Computed values

DFT (PBE) run on Cr₂Pt₅Al (P4/mmm, #123) finished: net spin moment = 0.9 μB per atom
r2SCAN+U run on Fe₃AlO₆ (P3̄1c, #163) finished: average volume per atom = 10 A^3/atom
HSE06 hybrid DFT run on Tl₂SeBr₄ (I4/mmm, #139) finished: theoretical band-gap energy = 2.1 eV
r2SCAN+U+rVV10 run on K2MnTiCl6 (Pmc21) finished: average volume per atom = 25 A^3/atom
r2SCAN+rVV10 run on SrBiO₂I (C2/m, #12) finished: average volume per atom = 23 A^3/atom [expt.: SrBiO2I (Cmcm): volume 22.80 Å³/atom (diffraction)]
r2SCAN+rVV10 run on La₂BiSb (R3̄m, #166) finished: net spin moment = 0.0 μB per atom
r2SCAN+rVV10 run on Bi₂TeBr (R3̄m, #166) finished: net spin moment = 0.0 μB per atom
r2SCAN meta-GGA run on KTcO(PO₄) (Pna2₁, #33) finished: average volume per atom = 14 A^3/atom
r2SCAN+U run on K2Co2O5 (R32) finished: enthalpy of formation = -1.2 eV/atom
r2SCAN meta-GGA run on EuIr₂P₂ (P3₂21, #154) finished: enthalpy of formation = -1.1 eV/atom
r2SCAN meta-GGA run on C38-type manganese aluminum germanide finished: K_0 = 110 GPa
r2SCAN+U run on CaFe₁₁O₁₆ (P1, #1) finished: theoretical density = 4.82 g/cc, energy above the lowest-energy combination of other phases = 34 meV atom⁻¹
r2SCAN meta-GGA run on CsCuH₂ (C2/c, #15) finished: enthalpy of formation = -0.2 eV/atom
r2SCAN meta-GGA run on YNi₃Ga₂ (P6/mmm, #191) finished: theoretical density = 7.65 g/cc, energy above the lowest-energy combination of other phases = 9 meV atom⁻¹, cohesion energy = 4.52 eV/atom, electronic density of states at the Fermi level N(E_F) = 0.50 per eV per atom
an optimally tuned hybrid with spin-orbit coupling run on spinel MgSc2Se4 (Fd-3m) finished: theoretical band-gap energy = 2.5 eV [expt.: optical gap 2.3 eV (a weak edge, below a stronger one near 2.8 eV, at 295 K, from a Tauc plot of absorption, on a powder)]
r2SCAN+U run on KFe₂F₇ (I4/mmm, #139) finished: theoretical density = 3.91 g/cc, energy above the lowest-energy combination of other phases = 88 meV atom⁻¹
HSE06 hybrid DFT run on Sm₄Fe₃GeO₁₂ (P1, #1) (remark: 4f moments left out) finished: net spin moment = 0.0 μB per atom
HSE06 hybrid DFT run on NaBa₂CuO₃ (P4/mmm, #123) finished: theoretical band-gap energy = 3.6 eV
DFT (PBE) run on U₃Fe₂Si₇ (Cmmm, #65) finished: net spin moment = 0.0 μB per atom
DFT (PBE) run on LiLa₂FeO₆ (R3̄, #148) finished: theoretical band-gap energy = 0.9 eV
HSE06 hybrid DFT run on copper indium phosphorus selenide (P3̄1c, #163) finished: theoretical smallest direct band-gap energy E_g,dir = 1.27 eV
DFT (PBE) run on NiAs-type IrTe finished: net spin moment = 0.0 μB per atom
r2SCAN+rVV10 run on LiCdAlF₆ (P312, #149) finished: K_0 = 33 GPa
r2SCAN meta-GGA run on Tl₂AgScF₆ (Fm3̄m, #225) finished: average volume per atom = 17 A^3/atom
HSEsol run on CsBiTe₂ (R3̄m, #166) finished: net spin moment = 0.0 μB per atom
PBE+U run on Rb₂Cr₃O₆ (P3̄1m, #162) finished: theoretical density = 4.52 g/cc, electronic density of states at the Fermi level N(E_F) = 0.25 per eV per atom
DFT (PBE) run on Li3TaS4 (P-43m) finished: net spin moment = 0.0 μB per atom
r2SCAN+rVV10 run on Tl₂Ag₂SnTe₄ (P2/c, #13) finished: average volume per atom = 32 A^3/atom
a test of r2SCAN+rVV10's magnetic order (no splitting calculated) run on KOsO₄ (I4₁/a, #88) finished: average altermagnetic splitting ⟨ΔE⟩ from HSE06 = 0.000 eV
r2SCAN+U+rVV10 run on CuMoCl₄ (P2₁/c, #14) finished: max. atomic moment = 2.16 Bohr magnetons, magnetization = 0.00 T, energy change from FM to the most stable non-FM ordering = -1 meV per magnetic atom
r2SCAN meta-GGA run on Ca₅LaAu₂ (Pmc2₁, #26) finished: enthalpy of formation = -0.5 eV/atom
r2SCAN+U run on Ni₄PdO₅ (R3̄m, #166) finished: average volume per atom = 10 A^3/atom